Calculated properties

compound & space group & functional & result & observed \\
\hline
inverse spinel iron orthotitanate & Imma & BEEF-vdW & magnetic moment per atom 0.0 μB/atom & Fe2TiO4 (spinel, Fd-3m): saturation moment per atom = 0.0514 μB \\
filled skutterudite Ru4CeP12 & - & SCAN & ΔHf -0.8 eV per atom & - \\
L12 Cu3Pt & - & optB86b-vdW & mean atomic volume 13 Å3/atom & - \\
Al2W3O12 & Pbcn & DFT (r2SCAN) & calculated minimum direct band gap 5.08 eV & - \\
thortveitite-type manganous pyrophosphate & C2/m & PBE0 & calculated electronic band gap 6.2 eV & - \\
ScCl3 & R-3 & DFT (PBE) & a-axis length 6.489 Å; unit-cell edge length c 20.397 Å & a = 6.38, c = 17.79 Å (hexagonal) \\
antimonselite (antimony(III) selenide) & - & rev-vdW-DF2 & a-axis length 11.932 Å; unit cell dimension b 4.026 Å; unit-cell edge length c 11.491 Å & a = 11.741, b = 3.962, c = 11.585 Å (orthorhombic, 40 K, Pnma setting, powder XRD, on the paper's own axes) \\
Rb2In2Te6O16 & P-1 & DFT (PBEsol) & ΔHf -1.3 eV per atom & - \\